First-principles data

compound; space group; case; measured; theory; remark; result
HfTi2GeO8; Pmm2, #25; -; -; HSE06 hybrid DFT; -; "computed maximum gap around the Fermi energy 3.503 eV; computed energy gap between occupied and unoccupied states 3.503 eV"
Rb2As3; Fmmm; neutral O interstitial, 30-atom cell; -; HSE06 hybrid DFT; -; "computed maximum gap around the Fermi energy 0.594 eV; computed energy gap between occupied and unoccupied states 0.594 eV"
Mn3WO6; R3, #146; Au atom occupying a Mn lattice site (site 2 of 3), substituted fraction x = 1/12; -; optB86b-vdW; -; "computed maximum gap around the Fermi energy 0.425 eV; computed energy gap between occupied and unoccupied states 0.000 eV"
scheelite HfGeO4; -; -; -; GW (G₀W₀@r2SCAN); -; "computed maximum gap around the Fermi energy 6.569 eV; computed energy gap between occupied and unoccupied states 6.569 eV"
NaGaGeS4; I-4, #82; -; -; HSE06 hybrid DFT; -; "computed maximum gap around the Fermi energy 3.960 eV; computed energy gap between occupied and unoccupied states 3.960 eV"
MgHg2Zn2Te5; R3m; Sb substituting for Hg (site 1 of 2), 1 in 8; -; HSE06 hybrid DFT; -; "computed maximum gap around the Fermi energy 0.704 eV; computed energy gap between occupied and unoccupied states 0.000 eV"
RbLiZnSe2; I-4m2, #119; -; -; HSE06 hybrid DFT; -; "computed maximum gap around the Fermi energy 2.934 eV; computed energy gap between occupied and unoccupied states 2.934 eV"
tetragonal SrMoO4; -; H atom occupying an O lattice site, 12.5% H-doped; -; HISS; doubtful; computed maximum gap around the Fermi energy 3.197 eV
ZnMoO4; P2/c; P substituting for Zn, 1 in 4; undoped ZnMoO4 (wolframite, P2/c): band gap 3.22 eV; HISS; -; "computed maximum gap around the Fermi energy 3.026 eV; computed energy gap between occupied and unoccupied states 3.026 eV; net spin magnetization integrated over the cell 3 μB; highest spin magnetic moment among all atomic sites 1.166 μB"
Ca2LaNbO6; Pc, #7; P atom occupying an O lattice site (site 6 of 6), substituted fraction x = 1/24; -; DD-RSH-CAM; -; "computed maximum gap around the Fermi energy 2.615 eV; computed energy gap between occupied and unoccupied states 2.615 eV; net spin magnetization integrated over the cell 1 μB; highest spin magnetic moment among all atomic sites 0.468 μB"
Cs2PdH2; Pnnm, #58; Pt atom occupying a Pd lattice site, substituted fraction x = 1/6; -; r2SCAN0; -; "computed maximum gap around the Fermi energy 3.365 eV; computed energy gap between occupied and unoccupied states 3.365 eV"
Tl2Cu2HfSe4; C2/m, #12; neutral Se vacancy (4-fold site), supercell of 27 atoms; -; TASK; -; "computed maximum gap around the Fermi energy 1.242 eV; computed energy gap between occupied and unoccupied states 1.242 eV"
Cs2NaCeCl6; Fm-3m; -; Cs2NaCeCl6 (Fm-3m): optical gap 3.52 eV (nanostructure, UV-vis absorption); HSE06 hybrid DFT; doubtful; computed maximum gap around the Fermi energy 4.807 eV
NaAgTl2F6; R3; O substituting for F (2-fold site), 1 in 18; -; HSE06 hybrid DFT; -; "computed maximum gap around the Fermi energy 2.217 eV; computed energy gap between occupied and unoccupied states 2.217 eV; net spin magnetization integrated over the cell 1 μB; highest spin magnetic moment among all atomic sites 0.510 μB"
spinel Sc2ZnO4; -; S atom occupying an O lattice site, 12.5% S-doped; -; HSE06 hybrid DFT; -; "computed maximum gap around the Fermi energy 3.524 eV; computed energy gap between occupied and unoccupied states 3.524 eV"
Ga7AlAs8; P3m1; Se substituting for As (site 7 of 8), 4.17% Se; -; HSE06 hybrid DFT; -; "computed maximum gap around the Fermi energy 1.041 eV; computed energy gap between occupied and unoccupied states 0.000 eV"
ordered Cs0.75K0.25Cl; Cmmm, #65; neutral K vacancy, supercell of 32 atoms; -; HSE06 hybrid DFT; -; "computed maximum gap around the Fermi energy 6.095 eV; computed energy gap between occupied and unoccupied states 0.000 eV; net spin magnetization integrated over the cell 1 μB; highest spin magnetic moment among all atomic sites 0.167 μB"
MgCd2Zn4O7; Cm; neutral Cd vacancy (site 2 of 2), 42-atom cell; -; HSE06 hybrid DFT; -; "computed maximum gap around the Fermi energy 2.211 eV; computed energy gap between occupied and unoccupied states 0.000 eV; net spin magnetization integrated over the cell 2 μB; highest spin magnetic moment among all atomic sites 0.128 μB"
Mo4S2Se3Te3; P1; neutral Se vacancy (site 1 of 3), 24-atom cell; -; r2SCAN0; -; "computed maximum gap around the Fermi energy 1.122 eV; computed energy gap between occupied and unoccupied states 1.122 eV"
β-GaS; P63/mmc; Zr substituting for Ga, 1 in 16; undoped GaS (P63/mmc): band gap 2.5 eV; HSE06+D3(BJ); -; "computed maximum gap around the Fermi energy 1.384 eV; computed energy gap between occupied and unoccupied states 0.000 eV; net spin magnetization integrated over the cell 1 μB; highest spin magnetic moment among all atomic sites 0.521 μB"
Na5CuO2S; P4/mmm; Mg substituting for Cu, 1 in 4; -; HSE06 hybrid DFT; -; "computed maximum gap around the Fermi energy 1.794 eV; computed energy gap between occupied and unoccupied states 0.366 eV; net spin magnetization integrated over the cell 1 μB; highest spin magnetic moment among all atomic sites 0.045 μB"
palmierite-type Ba3Nb2O8; -; -; -; rMGGAC; -; "computed maximum gap around the Fermi energy 5.572 eV; computed energy gap between occupied and unoccupied states 5.572 eV"
Sb2AsS2; C2/m, #12; -; -; HSE06+D3; -; "computed maximum gap around the Fermi energy 0.645 eV; computed energy gap between occupied and unoccupied states 0.645 eV"
Hg6SeTe5; P2, #3; neutral Te vacancy (site 1 of 3), supercell of 24 atoms; -; DFT (PBEsol); -; "computed maximum gap around the Fermi energy 0.582 eV; computed energy gap between occupied and unoccupied states 0.582 eV"